First-principles data

- Ca$_2$AsI in R3m, rhombohedral: DFT (PBEsol) cell volume per atom 30.4 Å^3/atom [expt.: Ca2AsI (R-3m): volume 31.10 Å³/atom (diffraction)]
- Cd$_3$Zn$_2$Te$_5$ in R3m, rhombohedral: PET-MAD-S 1.6+D3(BJ) (machine-learned potential) cell volume per atom 31.8 Å^3/atom
- TiPd$_2$Cu in I4/mmm, tetragonal: r²SCAN+SOC cell volume per atom 14.1 Å^3/atom
- Co$_2$N in Pnnm, orthorhombic, (001) plane strained biaxially by +2.4%: hybrid DFT (HSE06) cell volume per atom 8.9 Å^3/atom [expt.: unstrained Co2N (Pnnm): volume 9.52 Å³/atom (diffraction)]
- TiMoSe4 in P-6m2: BEEF-vdW cell volume per atom 23.3 Å^3/atom
- C15 TaV2 in Fd-3m: DFT-LDA cell volume per atom 14.2 Å^3/atom [expt.: volume 15.29 Å³/atom (diffraction)]
- PbSnSSe in R$\bar{3}$m, rhombohedral, (0001) plane strained biaxially by -2%: hybrid DFT (HSE06) cell volume per atom 26.4 Å^3/atom
- Hf$_2$ZrPtS$_8$ in C2/m, monoclinic: hybrid DFT (HSE06) cell volume per atom 22.3 Å^3/atom
- CaNi3ZnAl in P2/m, -1.5% uniaxial strain along [100]: DFT-LDA cell volume per atom 13.9 Å^3/atom
- HgIn$_2$Se$_4$ in P$\bar{4}$2m, tetragonal: revTPSS cell volume per atom 29.3 Å^3/atom [expt.: HgIn2Se4 (I-4): volume 28.00 Å³/atom (diffraction)]
- RaTe$_2$ in C2/c, monoclinic: AM05 cell volume per atom 42.8 Å^3/atom
- W$_3$Ta in Pm$\bar{3}$n, cubic: DFT (PBEsol) cell volume per atom 16.5 Å^3/atom